Computed values

Q: What does r2SCAN give for Rh₃PrB₂ (P6/mmm, no. 191)?
A: The plasma frequency is 5.0 eV, the ⟨v_F²⟩^(1/2) is 0.49 ×10⁶ m/s, the electronic density of states N(EF) for both spin directions is 0.54 per eV per atom, the electron–phonon coupling constant λ is 0.83, the electron–phonon transport coupling constant λtr is 0.96 and the phonon energy at which the cumulative transport electron-phonon coupling reaches half its total is 12 meV.

Q: What does r2SCAN give for TbPtSn (Pnma)?
A: The plasma frequency is 3.8 eV, the ⟨v_F²⟩^(1/2) is 0.52 ×10⁶ m/s, the electronic density of states N(EF) for both spin directions is 0.45 per eV per atom, the electron–phonon coupling constant λ is 0.47, the electron–phonon transport coupling constant λtr is 0.48 and the phonon energy at which the cumulative transport electron-phonon coupling reaches half its total is 9.4 meV.

Q: What does PBEsol + spin-orbit coupling give for GaHf₄Ge (I422, no. 97)?
A: The plasma energy ħω_p along a is 3.1 eV and the ħω_p,c is 4.2 eV.

Task: estimate the r2SCAN result for Sr2Mg3Zn2 (C2/m).
Answer: plasma frequency 4.6 eV, ⟨v_F²⟩^(1/2) 0.57 ×10⁶ m/s, electronic density of states N(EF) for both spin directions 0.69 per eV per atom, electron–phonon coupling constant λ 0.46, electron–phonon transport coupling constant λtr 0.46 and phonon energy at which the cumulative transport electron-phonon coupling reaches half its total 12 meV

Task: estimate the r2SCAN result for PdNiAs (P-62m, no. 189).
Answer: plasma energy ħω_p along a 4.0 eV and ħω_p,c 4.2 eV

Task: estimate the r2SCAN result for AlGaCo (Pnma, no. 62).
Answer: plasma frequency 3.6 eV, ⟨v_F²⟩^(1/2) 0.41 ×10⁶ m/s, logarithmic average phonon frequency ω_log 23 meV, Allen–Dynes root-mean-square phonon frequency ω2 26 meV, EPC constant λ × second moment of the phonon energy ⟨ω²⟩ 150 meV² and phonon energy ħω where cumulative λ(ω) reaches λ/2 25 meV

Q: What does r2SCAN give for Mo₅Nb (Cmmm, no. 65)?
A: The plasma frequency is 7.5 eV, the ⟨v_F²⟩^(1/2) is 0.84 ×10⁶ m/s, the logarithmic average phonon frequency ω_log is 23 meV, the Allen–Dynes root-mean-square phonon frequency ω2 is 25 meV, the EPC constant λ × second moment of the phonon energy ⟨ω²⟩ is 190 meV² and the phonon energy ħω where cumulative λ(ω) reaches λ/2 is 24 meV.

Q: What does PBEsol + spin-orbit coupling give for PdLaSb₂ (P4/nmm, no. 129)?
A: The plasma frequency is 3.5 eV, the ⟨v_F²⟩^(1/2) is 0.39 ×10⁶ m/s, the logarithmic average phonon frequency ω_log is 4.9 meV, the Allen–Dynes root-mean-square phonon frequency ω2 is 8.1 meV, the EPC constant λ × second moment of the phonon energy ⟨ω²⟩ is 98 meV² and the phonon energy ħω where cumulative λ(ω) reaches λ/2 is 3.7 meV.

Q: What does r2SCAN give for AlNiTb (P-62m, no. 189)?
A: The plasma frequency is 3.7 eV, the ⟨v_F²⟩^(1/2) is 0.35 ×10⁶ m/s, the logarithmic average phonon frequency ω_log is 14 meV, the Allen–Dynes root-mean-square phonon frequency ω2 is 18 meV, the EPC constant λ × second moment of the phonon energy ⟨ω²⟩ is 150 meV² and the phonon energy ħω where cumulative λ(ω) reaches λ/2 is 13 meV.

Q: What does PBEsol + spin-orbit coupling give for Hf2ZrN (Cmmm)?
A: The plasma energy ħω_p along a is 2.9 eV, the b-axis plasma energy is 3.5 eV and the ħω_p,c is 4.2 eV.

Task: estimate the r2SCAN result for Ca2CoAl4Ge2 (I4/mmm).
Answer: plasma energy ħω_p along a 3.5 eV and ħω_p,c 1.7 eV

Task: estimate the PBEsol result for C14 HfFe2 (P63/mmc).
Answer: ωp for majority-spin electrons 2.0 eV, Fermi-level DOS of majority-spin electrons 0.37 per eV per atom, e–ph coupling parameter λ_maj of majority-spin electrons 0.29, electron–phonon transport coupling constant λtr for majority-spin carriers 0.29, plasma frequency of the minority-spin carriers 2.2 eV and minority-spin DOS at EF 0.46 per eV per atom

Task: estimate the PBEsol + spin-orbit coupling result for TiTaB2 (Amm2).
Answer: plasma energy ħω_p along a 6.5 eV, b-axis plasma energy 3.8 eV and ħω_p,c 3.6 eV

Task: estimate the r2SCAN result for Ti₂HfN (Cmmm, no. 65).
Answer: plasma energy ħω_p along a 3.0 eV, b-axis plasma energy 3.7 eV and ħω_p,c 4.1 eV

Q: What does r2SCAN give for PtSi (I4/mcm, no. 140)?
A: The plasma frequency is 3.2 eV, the ⟨v_F²⟩^(1/2) is 0.71 ×10⁶ m/s, the logarithmic average phonon frequency ω_log is 13 meV, the Allen–Dynes root-mean-square phonon frequency ω2 is 26 meV, the EPC constant λ × second moment of the phonon energy ⟨ω²⟩ is 120 meV² and the phonon energy ħω where cumulative λ(ω) reaches λ/2 is 11 meV.
In the lab, PtSi (Pnma) shows a plasma energy of 3.69 eV (film, IR ellipsometry).

Q: What does PBEsol give for cubic Laves phase Fe₂Gd?
A: The ωp for majority-spin electrons is 2.6 eV, the Fermi-level DOS of majority-spin electrons is 0.42 per eV per atom, the e–ph coupling parameter λ_maj of majority-spin electrons is 0.36, the electron–phonon transport coupling constant λtr for majority-spin carriers is 0.36, the plasma frequency of the minority-spin carriers is 2.6 eV and the minority-spin DOS at EF is 0.51 per eV per atom.

Q: What does r2SCAN give for NiNbP₂ (Pnma, no. 62)?
A: The plasma frequency is 2.7 eV, the ⟨v_F²⟩^(1/2) is 0.37 ×10⁶ m/s, the logarithmic average phonon frequency ω_log is 25 meV, the Allen–Dynes root-mean-square phonon frequency ω2 is 30 meV, the EPC constant λ × second moment of the phonon energy ⟨ω²⟩ is 260 meV² and the phonon energy ħω where cumulative λ(ω) reaches λ/2 is 24 meV.

Task: estimate the r2SCAN result for Heusler SnPd₂Tb.
Answer: plasma frequency 4.4 eV, ⟨v_F²⟩^(1/2) 0.55 ×10⁶ m/s, logarithmic average phonon frequency ω_log 3.4 meV, Allen–Dynes root-mean-square phonon frequency ω2 5.3 meV, EPC constant λ × second moment of the phonon energy ⟨ω²⟩ 59 meV² and phonon energy ħω where cumulative λ(ω) reaches λ/2 3.0 meV

Task: estimate the r2SCAN result for C15 LaNi2 (Fd-3m).
Answer: plasma frequency 3.7 eV, ⟨v_F²⟩^(1/2) 0.43 ×10⁶ m/s, electronic density of states N(EF) for both spin directions 0.46 per eV per atom, electron–phonon coupling constant λ 0.36, electron–phonon transport coupling constant λtr 0.39 and phonon energy at which the cumulative transport electron-phonon coupling reaches half its total 8.6 meV

Task: estimate the PBEsol result for Ga₇Co₂Mg₃ (C2/c, no. 15).
Answer: plasma frequency 3.2 eV, ⟨v_F²⟩^(1/2) 0.41 ×10⁶ m/s, logarithmic average phonon frequency ω_log 16 meV, Allen–Dynes root-mean-square phonon frequency ω2 19 meV, EPC constant λ × second moment of the phonon energy ⟨ω²⟩ 120 meV² and phonon energy ħω where cumulative λ(ω) reaches λ/2 16 meV

Task: estimate the PBEsol result for PdFe₁₅ (Pm-3m, no. 221).
Answer: ωp for majority-spin electrons 4.8 eV, Fermi-level DOS of majority-spin electrons 0.77 per eV per atom, e–ph coupling parameter λ_maj of majority-spin electrons 0.33, electron–phonon transport coupling constant λtr for majority-spin carriers 0.35, plasma frequency of the minority-spin carriers 2.8 eV and minority-spin DOS at EF 0.41 per eV per atom

Task: estimate the PBEsol + spin-orbit coupling result for Sn₂CuSr (Cmcm, no. 63).
Answer: plasma frequency 4.4 eV, ⟨v_F²⟩^(1/2) 0.72 ×10⁶ m/s, electronic density of states N(EF) for both spin directions 0.35 per eV per atom, electron–phonon coupling constant λ 0.52, electron–phonon transport coupling constant λtr 0.54 and phonon energy at which the cumulative transport electron-phonon coupling reaches half its total 7.0 meV

Task: estimate the r2SCAN result for Al₇Ag₂Ca₃ (R-3m, no. 166).
Answer: plasma energy ħω_p along a 5.2 eV and ħω_p,c 3.6 eV

Q: What does r2SCAN give for Mg₂₃La₆C (Fm-3m, no. 225)?
A: The plasma frequency is 1.8 eV, the ⟨v_F²⟩^(1/2) is 0.18 ×10⁶ m/s, the logarithmic average phonon frequency ω_log is 13 meV, the Allen–Dynes root-mean-square phonon frequency ω2 is 18 meV, the EPC constant λ × second moment of the phonon energy ⟨ω²⟩ is 170 meV² and the phonon energy ħω where cumulative λ(ω) reaches λ/2 is 12 meV.

Q: What does r2SCAN give for Al₄CoLa (Pmma, no. 51)?
A: The plasma frequency is 1.7 eV, the ⟨v_F²⟩^(1/2) is 0.33 ×10⁶ m/s, the electronic density of states N(EF) for both spin directions is 0.18 per eV per atom, the electron–phonon transport coupling constant λtr is 0.16, the phonon energy at which the cumulative transport electron-phonon coupling reaches half its total is 21 meV and the phonon energy ħω below which 50% of the resistivity ρ(77 K) arises is 13 meV.

Q: What does r2SCAN give for Sn₄AuNi₂ (R-3m, no. 166)?
A: The plasma frequency is 5.8 eV, the ⟨v_F²⟩^(1/2) is 0.84 ×10⁶ m/s, the logarithmic average phonon frequency ω_log is 12 meV, the Allen–Dynes root-mean-square phonon frequency ω2 is 15 meV, the EPC constant λ × second moment of the phonon energy ⟨ω²⟩ is 63 meV² and the phonon energy ħω where cumulative λ(ω) reaches λ/2 is 13 meV.

Q: What does r2SCAN give for DyCuCd (P-62m)?
A: The plasma energy ħω_p along a is 3.7 eV and the ħω_p,c is 5.3 eV.

Q: What does r2SCAN give for BaGe₆ (Cmcm, no. 63)?
A: The plasma frequency is 4.5 eV, the ⟨v_F²⟩^(1/2) is 0.71 ×10⁶ m/s, the logarithmic average phonon frequency ω_log is 11 meV, the Allen–Dynes root-mean-square phonon frequency ω2 is 15 meV, the EPC constant λ × second moment of the phonon energy ⟨ω²⟩ is 150 meV² and the phonon energy ħω where cumulative λ(ω) reaches λ/2 is 10 meV.

Q: What does r2SCAN give for In₂Ca₄N (I4₁/amd, no. 141)?
A: The plasma frequency is 2.6 eV, the ⟨v_F²⟩^(1/2) is 0.45 ×10⁶ m/s, the electronic density of states N(EF) for both spin directions is 0.31 per eV per atom, the electron–phonon coupling constant λ is 0.23, the electron–phonon transport coupling constant λtr is 0.24 and the phonon energy at which the cumulative transport electron-phonon coupling reaches half its total is 10 meV.

Q: What does r2SCAN give for Ir₄Ca₃Ge₄ (I-43m, no. 217)?
A: The plasma frequency is 2.1 eV, the ⟨v_F²⟩^(1/2) is 0.21 ×10⁶ m/s, the logarithmic average phonon frequency ω_log is 13 meV, the Allen–Dynes root-mean-square phonon frequency ω2 is 17 meV, the EPC constant λ × second moment of the phonon energy ⟨ω²⟩ is 230 meV² and the phonon energy ħω where cumulative λ(ω) reaches λ/2 is 15 meV.

Q: What does r2SCAN give for Bi₄Sc₅Se (I4/mmm, no. 139)?
A: The plasma frequency is 2.6 eV, the ⟨v_F²⟩^(1/2) is 0.48 ×10⁶ m/s, the logarithmic average phonon frequency ω_log is 11 meV, the Allen–Dynes root-mean-square phonon frequency ω2 is 14 meV, the EPC constant λ × second moment of the phonon energy ⟨ω²⟩ is 71 meV² and the phonon energy ħω where cumulative λ(ω) reaches λ/2 is 9.6 meV.

Task: estimate the r2SCAN result for RhRu₃La₂Si₄ (P-4m2, no. 115).
Answer: plasma energy ħω_p along a 3.2 eV and ħω_p,c 5.0 eV